Computed values

## Ga5AlSb6 (Cm)
revPBE results
atomic volume: 31.2 Å3/atom

## ZnSnO3 (C2/m), at 3 GPa
PBE results
atomic volume: 12.5 Å3/atom

## CaZn2 (Imma), at 1 GPa
LDA results
atomic volume: 18.6 Å3/atom

## K3SbNb2O9 (P4/mmm)
PBE results
atomic volume: 13.0 Å3/atom

## beta-AgBiSe2
SevenNet-0 (machine-learned potential) results
atomic volume: 25.3 Å3/atom
measured: volume = 24.77 Å³/atom (diffraction)

## Au5CuSn2 (Pmm2)
PBEsol results
atomic volume: 18.0 Å3/atom

## Li5PS4Cl2 (Amm2), uniaxial strain ∥ [010]: +0.75%
PBE results
atomic volume: 19.0 Å3/atom

## LuSi2NbO8 (I-4m2), (100)-plane biaxial strain: +1.2%
MACE-MPA-0 (machine-learned potential) results
atomic volume: 11.4 Å3/atom